DFT results

| compound | symmetry | case | functional | theoretical band gap Eg [eV] | experiment |
|---|---|---|---|---|---|
| AuZn | Pmma | on the lattice of AuAg | HSE06 hybrid DFT | 0.00 | unstrained AuZn (CsCl type, Pm-3m): band gap = 0 eV (a metal, no gap) |
| Y4N2O3 | C2/m | - | DFT-LDA | 1.70 | - |
| Ca2VAsO7 | Cm | +1% uniaxial strain along [100], other dimensions held | HSE06 hybrid DFT | 5.26 | - |
| scheelite-type ScVO4 | I41/a | +1.5% biaxial strain in the (001) plane, other dimensions held | GW (G₀W₀@r2SCAN) | 4.04 | unstrained ScVO4 (I41/amd): optical gap = 3.49 eV (77 K, lowest band of the luminescence excitation spectrum) |
| Rb2PdCl4 | P4/mmm | - | optB88-vdW | 1.60 | - |
| Li4HgP2 | R-3m | - | GW (G₀W₀@r2SCAN) | 1.39 | - |
| GaAl2P3 | P3m1 | -2.4% uniaxial strain along [0001] | DD-r2SCANH | 2.20 | - |
| SrMnSnSb | Cmcm | - | HSE06 hybrid DFT | 0.00 | - |
| Ag2Cu2TiTe4 | I-42m | -1.5% biaxial strain in the (001) plane | r2SCAN meta-GGA | 1.16 | - |
| Sc2GaAlN4 | P4/mmm | at 7.5 GPa | HSE06 hybrid DFT | 1.74 | - |
| LaPt2In2B | P4/mmm | - | SOGGA | 0.00 | - |
| MgAg2GeSe4 | I-4 | - | DFT-LDA | 0.38 | - |
| Cu3Ni | Fm-3m | - | HSE06 hybrid DFT | 0.00 | Cu0.75Ni0.25 (alloy, Fm-3m): band gap = 0 eV (metallic, no gap) |
| K2CaMgP2 | P-4m2 | - | GW (G₀W₀@HSE06) | 2.56 | - |
| Zr3AlC2 | P63/mmc | on the lattice of Ti3AlC2 | HSE06 hybrid DFT | 0.00 | - |
| CsScS2 | C2/c | - | DD-r2SCANH+SOC | 4.78 | - |
| BeZn5Se6 | P3m1 | - | SOGGA | 1.45 | - |
| Al5P4Sb | Imm2 | - | r2SCANh | 1.30 | - |
| Ba2Zn2SiGe | P-6m2 | - | HSEsol | 0.00 | - |
| In4P3Sb | Pmm2 | - | CAM-B3LYP | 3.15 | - |
| CdLaLuSiO6 | R3 | - | DD-r2SCANH | 6.11 | - |
| LiNbO3-type LiTaO3 | - | +1.6% biaxial strain in the (10-10) plane, other dimensions held | GW (G₀W₀@PBEsol) | 5.43 | unstrained LiTaO3 (R3c): band gap = 4.7 eV |
| MgLu2HfO6 | R-3 | - | mBJ | 6.51 | - |
| Hg3Zn2Te5 | I-4m2 | +2.4% uniaxial strain along [001], other dimensions held | B3PW91 | 0.78 | - |